CaCu₂O₃ in No. 59 (-0.5% biaxial strain in the (001) plane) was studied in r2SCAN+D3(BJ)-ATM, where its calculated bandgap energy equals 0.00 eV.

A sheet of WMo2ReS8 (+1% uniaxial strain along a shortest lattice vector) was studied in GFN1-xTB (tight binding), where its density of electronic states g(E) within roughly 0.2 eV on either side of the Fermi level equals 0.315 states/eV per atom, its ΔE vs. the undeformed cell equals 0.625 meV per atom and its uniaxial stress as force per unit width (positive for tension) equals 0.781 N/m.

NiRhAl₂ in No. 44 was studied in r2SCAN, where its formation enthalpy equals -0.66 eV/atom.

HfTaNbWC₄ in No. 8 (-1.5% uniaxial strain along [001]) was studied in SCAN+rVV10, where its density of electronic states g(E) within roughly 0.2 eV on either side of the Fermi level equals 0.295 states/eV per atom.

Within vdW-DF3-opt1, LiSbSe₂ in No. 166 is found to have a volume of 22.5 Å^3/atom.

Ti₄C₃O in No. 166 was studied in r2SCAN, where its density of electronic states g(E) within roughly 0.2 eV on either side of the Fermi level equals 0.378 states/eV per atom.

Within HSE06, Ir4AgGa3 in P4/mmm (remark: doubtful) is found to have a density of electronic states g(E) within roughly 0.2 eV on either side of the Fermi level of 0.207 states/eV per atom.

Zn2Sn2As3P in C2 was studied in GW (G₀W₀@HSE06), where its calculated bandgap energy equals 1.07 eV.

Sn₄PbHgSe₆ in No. 12 was studied in MS-B86bl, where its formation enthalpy equals -0.29 eV/atom.

CsICl₆ in No. 148 (-1.5% biaxial strain in the (0001) plane) was studied in HSE06, where its calculated smallest valence-to-conduction band gap at the same k-point equals 3.398 eV, its median photon energy hν for optical transitions equals 5.854 eV, its ΔE vs. the undeformed cell equals 0.835 meV per atom and its mean in-plane stress (negative in compression) equals -0.160 GPa.

Fe₂CoMn₃ in No. 10 (-1% biaxial strain in the (010) plane) was studied in HSE06, where its density of electronic states g(E) within roughly 0.4 eV on either side of the Fermi level equals 0.317 states/eV per atom and its largest local spin magnetic moment μ_spin equals 3.467 μ_B.

Within r2SCAN+D3(BJ), SnMo₃S₂Se₆ in No. 156 is found to have a density of electronic states g(E) within roughly 0.4 eV on either side of the Fermi level of 0.177 states/eV per atom.

Within PET-OMat-S (machine-learned potential), BaCaPb₄ in No. 62 (+3% biaxial strain in the (010) plane) is found to have a ΔE vs. the undeformed cell of 9.792 meV per atom and a mean in-plane stress (negative in compression) of 1.408 GPa.

MgAl2O4 in Cmcm was studied in PBEsol, where its calculated smallest valence-to-conduction band gap at the same k-point equals 5.048 eV.

elemental phosphorus (P) in No. 166 (-1.2% uniaxial strain along [0001]) was studied in LDA, where its volume equals 21.7 Å^3/atom. In experiments on unstrained P (Cmce), the volume is 19.03 Å³/atom (293 K, diffraction).

In₄SiS₄ in No. 9 was studied in mBEEF, where its directional harmonic mean hole mass ⟨1/m_h*⟩⁻¹ equals 0.286 m0.

L12 LaPd₃ was studied in PBEsol, where its volume equals 17.9 Å^3/atom. In the lab, it shows a volume of 18.85 Å³/atom (diffraction).

Within r2SCAN+D3(BJ), C₅N₄ in No. 161 (+6.75% shear strain between [1-100] and [11-20]) is found to have a ΔE vs. the undeformed cell of 1.981 meV per atom and a shearing stress (τ) of 0.653 GPa.

akimotoite (magnesium metasilicate) (-4.5% uniaxial strain along [1-100], other dimensions held) was studied in HSE06+BSE, where its refractive index at λ = 589 nm from the Bethe–Salpeter equation equals 1.776. As measured, unstrained MgSiO3 (enstatite) has a refractive index of 1.66 (at 589 nm, single listed value).

Within r2SCAN, Pt4CoCuAl6 in I4/mmm (+1% biaxial strain in the (001) plane, other dimensions held) is found to have a calculated bandgap energy of 0.00 eV.

Within PBEsol, HfGe₃O₈ in No. 9 is found to have a volume of 10.0 Å^3/atom.

Fe₂Co₂Ni₃ in No. 65 was studied in SevenNet-0 (machine-learned potential), where its lowest optical phonon frequency at Γ (imaginary shown as negative) equals -63.78 1/cm.

CrPt₅ in No. 6 was studied in r2SCAN (remark: doubtful: it includes the strain energy of another functional's geometry), where its formation enthalpy equals -0.14 eV/atom.

Ga₂AlB₂N₅ in No. 160 (at 3 GPa) was studied in PBEsol, where its electron effective mass m* equals 0.42 m0.